Computed values

Calculations on ReO3-type tungsten(VI) oxide with PBEsol yield a volume per atom of 13.8 Å³/atom. In the lab, WO3 (P21/c) shows a volume of 13.24 Å³/atom (diffraction).
Calculations on tetragonal tantalum hemicarbide (Ta2C) (space group I4/mcm) with MACE-MPA-0 (machine-learned potential) yield a volume per atom of 13.0 Å³/atom. As measured, Ta2C (P-3m1) has a volume of 13.77 Å³/atom (293 K, diffraction).
With MS2, we obtain for tetragonal InMn2AlGe2 (space group P4mm) an average DOS within approximately ±0.4 eV of the Fermi level of 0.303 states/eV per atom, a spin polarization near the Fermi level of 1.96 % and a largest local spin magnetic moment μ_spin of 1.978 Bohr magnetons.
Calculations on a thin (010)-oriented layer of Ni4GeSi (around 10 Å in thickness, indices relative to the ordered structure's axes, outermost Ge exchanged for Pt) with PBEsol yield an E_vac − E_F of 5.00 eV.
Calculations on a two-dimensional (2D) nanosheet of WSSe with PBE (remark: doubtful) yield an electron affinity χ of 3.09 eV.
With PET-OMAD-S (machine-learned potential), we obtain for a neutral Sn vacancy in D019 Mg3Sn (24-atom supercell, Sn-rich conditions) an E_form of 1.52 eV.
Calculations on a neutral Al vacancy in rhombohedral Sc3Al2N5 (space group R-3m) (40 atoms per supercell, pure elements as reference) with PBE (remark: doubtful: it includes the strain energy of another functional's geometry) yield an E_form of 7.92 eV.
Calculations on the neutral O self-interstitial in corundum-type chromium(III) oxide (cell size N_atoms = 40) with PBEsol+U yield a net spin magnetization integrated over the cell of 0.001 Bohr magnetons and a largest local spin magnetic moment μ_spin of 2.854 Bohr magnetons.
Calculations on a thin (110)-oriented layer of Zr2PtCu (approximately 9 Å thick) with PBEsol yield an E_vac − E_F of 3.79 eV.
With PBEsol, we obtain for the (110) surface of half-Heusler TiPtGe (space group F-43m) (10.5 Å film) a surface energy of 2.16 J m-2.
With PBE, we obtain for a neutral H interstitial in ferroelectric LiTaO3 (space group R3c) (40-atom cell, from the pure elements) (remark: doubtful: it includes the strain energy of another functional's geometry) an E_form of 1.52 eV.
With rev-vdW-DF2, we obtain for P replacing Se (site 4 of 4) in trigonal InGa3Se4 (space group P3m1) (1 in every 16 substituted) (remark: doubtful: the moment doesn't fit the electron count, so bands are partly filled on this k-mesh) a net spin magnetization integrated over the cell of 0.553 Bohr magnetons and a largest local spin magnetic moment μ_spin of 0.046 Bohr magnetons.